orthorhombic tridymite (SiO2) in No. 20 by HSE06 → calculated min. direct gap 7.312 eV [measured: SiO2 (P42/mnm): optical gap 8.75 eV (single crystal, 290 K, optical absorption threshold)]
ordered EuS0.5Te0.5 in No. 123 by HSE06 → highest spin magnetic moment among all atomic sites 6.720 μB
PbSn in No. 166 by LDA → lowest optical-branch frequency at the BZ center (negative for an imaginary mode) 34.72 1/cm
Sc3V3N8 in No. 174 by HSE06 → calculated band-gap energy 1.4 eV